Simulation summary

Crystal  Space group  System  Method  Remark  Result  lab value
Au  Fm-3m  -  DFT (PBE)  -  single-crystal elastic constant C44 26.19 GPa; Poisson's ratio νH in the Hill approximation 0.437; longitudinal wave velocity of the polycrystalline aggregate 3.005 km/s; aggregate shear-wave velocity VS 1.002 km/s; θD from the mean sound velocity 129.7 K  C44 = 45.4 GPa (single crystal, 0 K), Poisson's ratio = 0.41 (293 K), longitudinal speed of sound = 3.24 km/s (approximate), transverse speed of sound = 1.2 km/s (approximate), Debye temperature = 165 K (fcc, 0 K, calorimetric)
TiO2 (anatase)  -  (001) plane strained biaxially by +2.4%  r2SCAN meta-GGA  -  direction-averaged hole mass mh (harmonic mean) 1.443 mₑ  unstrained TiO2 (anatase, I41/amd): hole mass = 0.8 m_e
LT-LiCoO2  -  -  PBE+U  -  maximum local spin moment 0.000 μ_B  -
monoclinic potassium tungsten oxide K2WO4  C2/m  (001) plane strained biaxially by -0.8%  PET-OMAD-S (machine-learned potential)  -  E_strain 0.457 meV/atom; half-trace of the in-plane stress tensor (compression negative) -0.512 GPa  -
orthorhombic zirconium tantalum silicide ZrTaSi2  Pmmm  -  DFT (PBE)  -  electronic density of states near the Fermi level (within about 0.2 eV) 0.528 states/eV per atom; average vF 5.683 10⁵ m/s  -
tetragonal intermetallic HfZn2Al  P4/mmm  with the lattice vectors of HfZn2Ga  DFT-LDA  -  calculated band gap 0.00 eV  -
cubic Sr  Im-3m  -  revPBE  -  electronic density of states near the Fermi level (within about 0.2 eV) 1.477 states/eV per atom; average vF 2.709 10⁵ m/s; G_VRH 4.60 GPa; modulus of elasticity (Hill average) 12.04 GPa; single-crystal elastic constant C11 11.51 GPa; single-crystal elastic constant C12 10.03 GPa  Sr (Fm-3m): shear modulus = 6.03 GPa; Sr (fcc, Fm-3m): Young's modulus = 16 GPa
orthorhombic Ta2Nb3C2N3  Amm2  (001) plane strained biaxially by +1.2%  MACE-MPA-0 (machine-learned potential)  -  E_strain 6.412 meV/atom; half-trace of the in-plane stress tensor (compression negative) 7.480 GPa  -
tetragonal ordered Zn0.5Cd0.5O  P4/mmm  -  DFT (PBEsol)  doubtful  electronic density of states near the Fermi level (within about 0.2 eV) 0.044 states/eV per atom  -
hexagonal Y2O3  P-3m1  -  PBE+SOC  -  calculated direct band gap 4.507 eV  Y2O3 (cubic, Ia-3): band gap = 5.6 eV
FePt3  P4/mmm  +0.5% biaxial strain in the (001) plane  EAM (force field)  -  volume 14.0 Å³/atom  unstrained FePt3 (Pm-3m): volume = 14.42 Å³/atom (diffraction)
tetragonal lead iron niobium oxide Pb2FeNbO6  P4/mmm  -  DFT-LDA  -  volume 12.0 Å³/atom  -